Calculated properties

tetragonal intermetallic MoIrRh3Ni3 (P-4m2) by HSE06 → formation energy per atom 0.07 eV/atom
cubic intermetallic PtCu3 (Pm-3m), (110) in-plane biaxial strain of +1% by LDA → electronic density of states near the Fermi level (within about 0.2 eV) 0.458 states/eV per atom
monoclinic Be2ZnCd5S8 (beryllium zinc cadmium sulfide) (C2) by r2SCAN → average electron effective mass 0.21 mₑ
Sc5Cu4Al (P4/mmm), +3% uniaxial strain along [100] by HSE06 → theoretical energy gap 0.00 eV
gamma-SeO2 (Pmc21), (001) in-plane biaxial strain of -3% by rev-vdW-DF2 → volume per atom 13.9 Å3/atom; vs lab value: unstrained SeO2 (P42/mbc): volume 14.65 Å³/atom (173 K, diffraction)
triclinic C18H10O4 (P-1) by rVV10 (remark: doubtful) → average electron effective mass 1.51 mₑ
γ-Nb4N3, under uniaxial strain of -1.5% in the [110] direction by r2SCAN → unit cell dimension a 4.376 Å, unit cell dimension c 8.634 Å, theoretical density 8.311 g cm⁻³, average nearest-neighbor distance 2.172 Å, shortest Nb–neighbor distance in the first coordination shell 2.158 Å, largest Nb–ligand distance in the first coordination shell 2.238 Å; vs lab value: unstrained Nb4N3 (γ, I4/mmm): a = 4.386, c = 8.683 Å; unstrained NbN0.75 (alloy, tetragonal, I4/mmm): density 8.32 g/cm³ (300 K, 42.9 at.% N)
CrB-type NbB, under uniaxial strain of -1% in the [100] direction by PBEsol → volume per atom 11.2 Å3/atom; vs lab value: unstrained NbB (Cmcm): volume 11.39 Å³/atom (diffraction)
K2Li2MoO4 (C2/m) by PBEsol → maximum site-projected spin moment 1.190 Bohr magnetons
orthorhombic intermetallic Fe3Co2PtNi2 (Fmmm) by PET-OMat-S (machine-learned potential) (remark: without LO-TO splitting) → ω_max(Γ) 288 1/cm
monoclinic WPS5 (C2/c) by MS-PBEl → electronic density of states near the Fermi level (within about 0.4 eV) 0.338 states/eV per atom
monoclinic Mg3Nb2O8 (magnesium niobium oxide) (C2/m) by HSE06 → volume per atom 11.8 Å3/atom
LuScRh2Te2 (P-4m2) by SCAN0 → theoretical energy gap 1.29 eV
monoclinic YGaAl2N4 (yttrium gallium aluminum nitride) (C2/m) by LDA → theoretical energy gap 1.77 eV
PbHg2Te3 (P-3m1), at 3 GPa by revTPSS → electronic density of states near the Fermi level (within about 0.2 eV) 0.311 states/eV per atom
trigonal Sn5SSe5Te4 (P3m1), (0001) in-plane biaxial strain of -1% by HSE06+D3(BJ) → electronic density of states near the Fermi level (within about 0.4 eV) 0.163 states/eV per atom
tetragonal Mg3Hg2Te5 (magnesium mercury telluride) (I-4m2) by PET-MAD-S 1.6 (machine-learned potential) → C44 17.71 GPa, isotropic Poisson ratio (VRH) 0.359, longitudinal wave velocity of the polycrystalline aggregate 3.101 km s⁻¹, polycrystalline transverse sound velocity 1.453 km s⁻¹, θ_D from the mean sound velocity 149.7 K
tetragonal TaNbO (tantalum niobium oxide) (P4mm) by rVV10 → formation energy per atom -1.15 eV/atom
Al3BN3P (Cm) by PBEsol → volume per atom 11.2 Å3/atom
monoclinic C4O2Se4 (P21/c) by HSE06+D3 → average electron effective mass 2.40 mₑ
tetragonal Nb3S2 (niobium sulfide) (I4/mmm) by GFN1-xTB (tight binding) (remark: doubtful: it relaxed to a cell whose proportions differ from the given one's by over 8%) → bulk modulus K 78 GPa
tetragonal NaAuC2 (sodium gold carbide) (P4/mmm), (001) in-plane biaxial strain of +1% by SCAN+rVV10 → strain energy 0.963 meV atom⁻¹, average in-plane normal stress (+ tensile, − compressive) 0.764 GPa
Lu4Pd5In (P4/mmm), on the lattice of Sc4Pd5In by r2SCAN-L → electronic density of states near the Fermi level (within about 0.2 eV) 0.539 states/eV per atom
orthorhombic intermetallic Sr4AuAg3 (Pmm2), fixed Sr4AuZn3 cell by PBEsol → electronic density of states near the Fermi level (within about 0.2 eV) 0.581 states/eV per atom, G_VRH 16.50 GPa, Young's modulus E in the Hill approximation 42.97 GPa, isotropic Poisson ratio (VRH) 0.302, longitudinal wave velocity of the polycrystalline aggregate 3.087 km s⁻¹, polycrystalline transverse sound velocity 1.643 km s⁻¹